HSE06+D3(BJ) gives MoW3S5Se3 [#156] a mean atomic volume of 17.5 Å³ per atom.
Experiment gives Ni3Ti (P63/mmc) a volume of 11.67 Å³/atom (diffraction). rSCAN gives L12 Ni3Ti [#221] a mean atomic volume of 11.4 Å³ per atom.
MACE-MPA-0 (machine-learned potential) predicts that Al4In2P3Sb3 [#156] ((11-20) biaxial strain, ε = -1%) has a mean atomic volume of 26.3 Å³ per atom.
MACE-MPA-0 (machine-learned potential) predicts that AuKCs3Cl3 [#123] has a mean atomic volume of 42.4 Å³ per atom.
hybrid DFT (HSE06) predicts that Hf4AlN4 [#87] has a mean atomic volume of 12.2 Å³ per atom.
SevenNet-0+D3(BJ) (machine-learned potential) predicts that In2NP [#156] ((0001) biaxial strain, ε = +0.75%) has a mean atomic volume of 20.4 Å³ per atom.
DFT-PBEsol gives GaAlY2O4S2 [#107] a mean atomic volume of 14.8 Å³ per atom.
DFT (r2SCAN) predicts that ZnCAs2 [#166] has a mean atomic volume of 21.1 Å³ per atom.
DFT-PBEsol predicts that Zn2AgAu2Ba [#12] has a mean atomic volume of 21.3 Å³ per atom.
Experiment gives Ag2GeS3 (Cmc21) a volume of 22.06 Å³/atom (diffraction). DFT (r2SCAN) predicts that Ag2GeS3 [#36] has a mean atomic volume of 22.4 Å³ per atom.
EAM (force field) gives Cu2AgPt [#225] a mean atomic volume of 13.5 Å³ per atom.
As measured, unstrained Nb (Im-3m) has a volume of 18.56 Å³/atom (diffraction). GFN1-xTB (tight binding) gives Nb [Fddd] (+1.5% biaxial strain in the (010) plane) a mean atomic volume of 19.6 Å³ per atom.
Experimentally, Al2O3 (R-3c) has a volume of 8.50 Å³/atom (diffraction). rigid-ion Morse (force field) predicts that Al2O3 [#36] has a mean atomic volume of 11.9 Å³ per atom.
SevenNet-l3i5 (machine-learned potential) predicts that CsClF6 [#148] ((0001) biaxial strain, ε = -1.6%) has a mean atomic volume of 18.3 Å³ per atom.
In the lab, unstrained MoO3 (Pnma) shows a volume of 12.68 Å³/atom (293 K, diffraction). optB88-vdW gives MoO3-II [#11] (+1.5% axial strain in the [001] direction) a mean atomic volume of 12.8 Å³ per atom.
hybrid DFT (HSE06) predicts that Be5MgS2Te4 [#156] (+1.5% axial strain in the [0001] direction) has a mean atomic volume of 21.3 Å³ per atom.
DFT (r2SCAN) gives CdSrSbH [#156] a mean atomic volume of 24.2 Å³ per atom.
optB88-vdW gives AuNi5 [#123] a mean atomic volume of 12.1 Å³ per atom.
HISS predicts that Ga4AlAs3Sb2 [R3m] (+2.4% biaxial strain in the (10-10) plane) has a mean atomic volume of 25.7 Å³ per atom.
DFT-PBEsol gives Zn2AlSrSi2 [#164] a mean atomic volume of 18.6 Å³ per atom.
DFT-PBEsol predicts that La2Ge2Te [#166] has a mean atomic volume of 27.1 Å³ per atom.
DFT-PBEsol predicts that SnMgO3 [#63] has a mean atomic volume of 10.9 Å³ per atom.
In the lab, SiP (Cmc21) shows a volume of 20.64 Å³/atom (293 K, diffraction). HSE06+D3(BJ) predicts that SiP [#160] has a mean atomic volume of 19.1 Å³ per atom.
DFT (r2SCAN) gives Be2BaP2 [#139] a mean atomic volume of 18.1 Å³ per atom.
PET-OMAD-S (machine-learned potential) gives In3Ga2Al2As7 [I-4m2] a mean atomic volume of 25.1 Å³ per atom.
hybrid DFT (HSE06) predicts that TaLaBa2O6 [#12] (pressurized to 10 GPa) has a mean atomic volume of 15.1 Å³ per atom.
DFT-PBEsol gives KCsBr2 [#166] (pressurized to 2 GPa) a mean atomic volume of 36.3 Å³ per atom.
optB88-vdW predicts that K2H2SSe [Pm] has a mean atomic volume of 23.9 Å³ per atom.
r²SCAN+D3(BJ) predicts that Zr3S5Te [P3m1] has a mean atomic volume of 24.0 Å³ per atom.
WC gives TiZr2Al [#123] a mean atomic volume of 19.3 Å³ per atom.
DFT-PBEsol predicts that Al2AgRu3Ti2 [#119] has a mean atomic volume of 14.1 Å³ per atom.
r²SCAN+D3(BJ) gives YAcNa2S4 [#10] a mean atomic volume of 24.5 Å³ per atom.